| Formula | Space group | Theory | Result | expt. |
|---|---|---|---|---|
| MnZn$_3$ | I4/mmm | r²SCAN | volume per atom 13.9 Å³ per atom | MnZn3 (Pm-3m): volume 14.38 Å³/atom (diffraction) |
| LiYCdBr$_6$ | P-31c | HSE06 | calculated E$_g$ 4.49 eV | - |
| LiBe$_2$AlTe$_4$ | I-42m | r2SCAN+rVV10 | VB1–VB2 splitting 0.00 eV | - |
| CuMgCl$_4$ | P2$_1$/c | r2SCAN+rVV10 shifted to the HSE06 gap | direct absorption onset at α = 1 μm⁻¹ 2.89 eV; calculated energy difference ΔE (absorption onset minus band gap) 0.04 eV; direct absorption onset at α = 10 μm⁻¹ 2.94 eV; direct-transition absorption coefficient α(589 nm) 0.00 per μm; theoretical maximum power conversion efficiency of a 0.5 μm thick solar cell from direct absorption 5.7 % | - |